Calculated properties

We ran DFT (r2SCAN) on cubic Al₁₂W (Im3̄, no. 204) and found that its bulk modulus is 96 GPa.

When kagome-staircase Mn₃O₈V₂ is calculated with DFT (r2SCAN), the bulk modulus is 113 GPa. In experiments on it, the bulk modulus is 116 GPa (high-pressure XRD to 12 GPa).

We ran DFT (r2SCAN) on orthorhombic SnTl₃Zr₁₂ (Pmmm, no. 47) and found that its bulk modulus is 103 GPa.

We ran r2SCAN+rVV10 on monoclinic Ba₂Cu₂Te₅Th (C2/m, no. 12) and found that its bulk modulus is 40 GPa.

When cubic Eu₂H₆Rh (Fm3̄m, no. 225) is calculated with DFT (r2SCAN), the bulk modulus is 54 GPa.

When tetragonal CCe₂O (I4₁/amd, no. 141) is calculated with DFT (r2SCAN), the bulk modulus is 103 GPa.

We ran r2SCAN+rVV10 on Mg2SbN (P63/mmc) and found that its bulk modulus is 82 GPa.

When CuHgMn2O6 (C2/m) is calculated with r2SCAN+U, the bulk modulus is 50 GPa.

When Ti2Ge3Si (Amm2) is calculated with DFT (r2SCAN), the bulk modulus is 120 GPa.

When hexagonal C₃Nb₄Si (P6₃/mmc, no. 194) is calculated with DFT (r2SCAN), the bulk modulus is 253 GPa.

When monoclinic CGa₃N₃Si (Pm, no. 6) is calculated with r2SCAN+rVV10, the bulk modulus is 208 GPa.

When orthorhombic Sn₂Ti (Fddd, no. 70) is calculated with DFT (r2SCAN), the bulk modulus is 91 GPa.